First-principles data

SCAN run on Ca1 P2 Zn2 (space group P3̄m1, #164), -1% biaxial strain in the (0001) plane finished: calculated minimum direct band gap = 1.541 eV
PBE0 run on GeSi2O6 (space group C2) finished: calculated minimum direct band gap = 7.414 eV
GLLB-SC run on BaCd2P2 (space group P-3m1), -0.8% biaxial strain in the (0001) plane finished: calculated minimum direct band gap = 1.585 eV [measured: unstrained BaCd2P2 (P-3m1): band gap 1.46 eV (powder, photoluminescence)]
GW (G₀W₀@PBE) run on WMoTeSe3 (space group P1) finished: calculated minimum direct band gap = 1.527 eV
HSEsol run on Ca1 O6 Pb1 Ti2 (space group P4/mmm, #123) finished: calculated minimum direct band gap = 3.421 eV
HSE06@PBE run on β-GaSe (space group P63/mmc), +1.12% shear strain between [1-100] and [0001] finished: calculated minimum direct band gap = 1.598 eV [measured: unstrained GaSe (P63/mmc): smallest direct gap 1.97 eV (powder, diffuse reflectance)]
PBE+D3 run on Ag3 As1 Se3 (space group R3c, #161) finished: calculated minimum direct band gap = 0.924 eV
PBEsol run on paraelectric LiNbO₃, +3% biaxial strain in the (0001) plane finished: calculated minimum direct band gap = 2.535 eV [measured: unstrained LiNbO3 (R3c): smallest direct gap 4.12 eV (optical absorption)]
HSE06 run on cubic perovskite SrTiO₃, +2.4% uniaxial strain along [110] finished: calculated minimum direct band gap = 3.537 eV [measured: unstrained SrTiO3 (perovskite, Pm-3m): smallest direct gap 3.75 eV (ellipsometry)]
PBEsol run on wurtzite Si₀.₅Ge₀.₅ (space group P6₃mc, #186) finished: calculated minimum direct band gap = 0.409 eV
PBE run on F8 Pd1 Pt1 (space group C2, #5) finished: calculated minimum direct band gap = 0.692 eV
LDA run on ordered ZnS₀.₅Te₀.₅ (space group P3m1, #156), +3.38% shear strain between [1-100] and [11-20] finished: calculated minimum direct band gap = 0.279 eV
HSE06@PBE run on ordered Ge₀.₅Si₀.₅O₂ (space group F4̄3m, #216) finished: calculated minimum direct band gap = 6.232 eV
HSE06 run on wurtzite AlN finished: calculated minimum direct band gap = 5.359 eV [measured: band gap 6.02 eV (298 K, direct)]
revTPSS run on 15R-SiC, +1.2% biaxial strain in the (0001) plane finished: calculated minimum direct band gap = 3.090 eV [measured: unstrained SiC (3C, F-43m): smallest direct gap 6.0 eV (298 K)]
GW (G₀W₀@PBEsol) run on LiNO3 (space group R3m) finished: calculated minimum direct band gap = 6.241 eV
PBE+D3(BJ) run on low cristobalite (SiO₂), -1% uniaxial strain along [110] finished: calculated minimum direct band gap = 5.551 eV [measured: unstrained SiO2 (P42/mnm): optical gap 8.75 eV (single crystal, 290 K, optical absorption threshold)]
PBEsol run on NaLaZn2Cd2P4 (space group Pm), +1% uniaxial strain along [010] finished: calculated minimum direct band gap = 0.659 eV
PBE run on TaIrO4 (space group P21/c) finished: calculated minimum direct band gap = 0.391 eV
LDA run on P2 Pd3 S8 (space group P3̄m1, #164) finished: calculated minimum direct band gap = 1.517 eV
rVV10 run on hexagonal GeSb4Te7 (space group P-3m1), +1.2% biaxial strain in the (0001) plane (remark: doubtful: the gap is so narrow that the bands may be crossed or inverted) finished: calculated minimum direct band gap = 0.102 eV
LDA run on Bi1 Ge1 Sc1 Te4, atomically thin sheet finished: calculated minimum direct band gap = 0.886 eV
HSE06@PBE run on Cl1 P1 Zr1 (space group P3m1, #156) finished: calculated minimum direct band gap = 2.793 eV
HSE06 run on Al1 B3 N4 (space group P3m1, #156) finished: calculated minimum direct band gap = 6.385 eV